| compound | symmetry | system | observed | functional | remark | result |
|---|---|---|---|---|---|---|
| WC-type vanadium(IV) carbide | - | under biaxial strain of -2% in the (0001) plane | - | WC | - | wavenumber of the lowest-lying optical phonon at the Brillouin zone centre (negative if imaginary) 510.3 cm^-1 |
| NbTiZrN3 | No. 44 | under biaxial strain of +0.8% in the (001) plane | - | r2SCAN | - | density of states within about 0.2 eV of the Fermi energy 0.397 states/eV per atom |
| WNbSi2 | No. 47 | P = 3 GPa | - | r2SCAN | - | lattice parameter a 3.366 Å; lattice constant b 3.848 Å; unit cell dimension c 4.548 Å; ρ 9.385 g/cm3; ⟨dNN⟩ 2.556 Å |
| 1T-iridium ditelluride | - | under biaxial strain of +1.5% in the (11-20) plane | - | r2SCAN+D3(BJ) | - | εzz (z normal to the (11-20) plane) -1.194 % |
| Ta2SiGe | No. 47 | - | - | PBEsol | - | density of states within about 0.2 eV of the Fermi energy 0.425 states/eV per atom; ⟨vF⟩ 7.650 10⁵ m/s |
| SnSi3 | Fmm2 | +1.8% shear strain between [100] and [001] | - | PBEsol | without LO-TO splitting | highest optical phonon frequency at Γ 470 cm^-1 |
| Au2Li7N3 | No. 166 | - | - | PBE | - | VRH shear modulus G 38.57 GPa; Hill Young's modulus EH 96.97 GPa; elastic stiffness c11 106.6 GPa; elastic stiffness c12 29.77 GPa; elastic stiffness c13 25.03 GPa |
| TiO2 | P6222 | - | TiO2 (P42/mnm): volume = 10.41 Å³/atom (diffraction) | PET-MAD-S 1.6 (machine-learned potential) | - | average volume per atom 19.7 Å³/atom |
| NiNd2O4 | No. 69 | P = 5 GPa | - | PBEsol | - | net magnetic moment μ 0.00 μB per atom |
| Cu3AgO2 | No. 166 | - | - | PBEsol | - | electron effective mass m* 0.80 mₑ |
| SrTiNi2Zn | Amm2 | -2% biaxial strain in the (001) plane | - | optB86b-vdW | - | density of states within about 0.2 eV of the Fermi energy 0.805 states/eV per atom |
| IrAgCuIn | Pmmm | -0.75% biaxial strain in the (001) plane | - | vdW-DF-C09 | - | average volume per atom 15.5 Å³/atom |
| Ga2B3P5 | No. 44 | -1.2% [001] uniaxial strain | - | PBEsol | - | lattice parameter a 3.425 Å; lattice constant b 17.22 Å; unit cell dimension c 4.916 Å; ρ 3.743 g/cm3; ⟨dNN⟩ 2.047 Å; shortest P–neighbor distance in the first coordination shell 1.988 Å |
| Sn2Cu3Ag3 | No. 25 | under biaxial strain of -1.5% in the (100) plane | - | PBE | - | density of states within about 0.2 eV of the Fermi energy 0.265 states/eV per atom; average in-plane stress (tensile positive) -1.682 GPa |
| Ga2In4P3Sb3 | No. 8 | - | - | MACE-MPA-0+D3(BJ) (machine-learned potential) | - | E_form -0.13 eV atom⁻¹ |
| BaGe (barium monogermanide) | No. 63 | - | volume = 32.45 Å³/atom (diffraction) | PBE | - | average volume per atom 34.0 Å³/atom |